Computed values

## NiMo2Si2 (C2/m, no. 12), +1% uniaxial strain parallel to [001]
OFR2 results
average DOS within approximately ±0.2 eV of the Fermi level: 0.468 states/eV per atom

## ScBi2AlGaN5 (Cm, no. 8)
HSE06 results
enthalpy of formation: -0.22 eV/atom

## GaBP2 (P-4m2, no. 115)
optB88-vdW results
CBM effective mass: 0.26 m₀

## Sc3Cu2Hg (P4/mmm, no. 123)
HSE06 results
incompressibility: 88 GPa

## ordered Hf0.5Ti2.5C2 (P3m1, no. 156)
r2SCAN results
average DOS within approximately ±0.2 eV of the Fermi level: 0.294 states/eV per atom

## BaMg2Au2 (I4/mmm)
PBEsol results
remark: without LO-TO splitting
highest phonon wavenumber at q = 0 (without LO–TO splitting): 258 cm^-1

## NbPdNO (P4/nmm, no. 129)
HSE06 results
calculated energy gap: 0.00 eV

## Cu2HgTiSe2Te2 (C2, no. 5)
HSE06 results
calculated Eg^dir: 1.035 eV

## FeSn8 (P-62m, no. 189)
PBEsol results
lowest optical phonon frequency at Γ (imaginary shown as negative): 43.14 cm^-1

## TaSeS (R3m, no. 160), R3m-ordered, unlike-pair fraction 25%
MACE-MPA-0 (machine-learned potential) results
remark: doubtful: it includes the strain energy of another functional's geometry
energy per atom referenced to the R3m-ordered phase with 15% unlike pairs: -13.17 meV/atom

## Ta4ZnSnC2 (P-6m2), on the lattice of Ta4ZnGaC2
mBEEF results
average DOS within approximately ±0.2 eV of the Fermi level: 0.502 states/eV per atom

## HgGaCl4 (P-1), +1.2% uniaxial strain along [100]
GW (G₀W₀@r2SCAN) results
calculated energy gap: 5.22 eV

## Nb2GeSe2 (R-3m, no. 166), -3.6% uniaxial strain parallel to [1-100]
r2SCAN+D3(BJ) results
remark: doubtful: the average over energy may be far from the value at the Fermi level itself, and can even change the other way
average DOS within approximately ±0.2 eV of the Fermi level: 0.496 states/eV per atom

## LaZrPd6 (P4/mmm), -0.75% uniaxial strain along [100]
WC results
average DOS within approximately ±0.2 eV of the Fermi level: 0.179 states/eV per atom

## C18H14O2Se2 (P-1), at 4 GPa
r2SCAN+D3(BJ) results
lowest optical phonon frequency at Γ (imaginary shown as negative): 60.62 cm^-1

## C10H4F2O2S (Pnma), at 1.5 GPa
HSE06+D3 results
unit-cell edge length a: 19.66 Å
unit-cell edge length b: 11.23 Å
cell parameter along the c axis: 3.577 Å
mass density: 1.902 g/cc
mean distance to the closest neighbouring atom: 1.257 Å
d_min(F–first shell): 1.348 Å
experiment: C10H4F2O2S (Pnma): a = 19.837 Å (single crystal, 120 K, single-crystal X-ray diffraction, on the paper's own axes)

## CaCrO2 (P4/mmm, no. 123)
r2SCAN-L results
remark: not the ground state
magnetization M: 0.75 μ_B/atom

## cubic SrSnO3, +3% equibiaxial strain in (111)
LDA (VWN) results
directional harmonic mean hole mass ⟨1/mh*⟩⁻¹: 1.089 m₀

## IrPdSi (P4/nmm, no. 129)
RPA@r2SCAN results
enthalpy of formation: -0.31 eV/atom

## CsMg2I5 (C2)
GAM results
cell volume per atom: 49.2 Å^3/atom

## LiNbO3-type ZnGeO3
TM results
directional harmonic mean hole mass ⟨1/mh*⟩⁻¹: 2.448 m₀

## ZrNb2VN4 (P2/m), spins ferromagnetic
PBEsol results
magnetization M: 0.08 μ_B/atom

## Pb5Sn3 (P4/mmm, no. 123)
r2SCAN results
incompressibility: 47 GPa

## HgInBr4 (P-1, no. 2)
HSE06+D3(BJ) results
calculated energy gap: 3.25 eV

## Sr4AgCu3 (Pmm2), -0.5% uniaxial strain along [100]
r2SCAN results
cell volume per atom: 29.1 Å^3/atom

## NbAg3 (Fm-3m, no. 225)
r2SCAN results
elastic modulus C44: 86.54 GPa
isotropic Poisson ratio (VRH): 0.385

## WTi2SiC4 (P3m1, no. 156)
PBEsol results
cell volume per atom: 12.2 Å^3/atom

## Ti4CoNi3 (P-1, no. 2), P-1-ordered, unlike-pair fraction 38%
r2SCAN results
mass density: 6.624 g/cc
mean distance to the closest neighbouring atom: 2.491 Å
unit-cell edge length a: 5.733 Å
unit-cell edge length b: 6.240 Å
cell parameter along the c axis: 6.242 Å

## Eu2In6Cd (P-3m1, no. 164)
r2SCAN results
remark: without LO-TO splitting
highest phonon wavenumber at q = 0 (without LO–TO splitting): 158 cm^-1

## KMg4Bi3 (P4/mmm, no. 123)
r2SCAN+D3(BJ) results
enthalpy of formation: -0.43 eV/atom

## ScInS2 (R3m, no. 160), pressurized to 2 GPa
HSE06 results
(V − V0)/V0: -3.656 %

## U2Ta (I4/mmm)
optPBE-vdW results
cell volume per atom: 20.4 Å^3/atom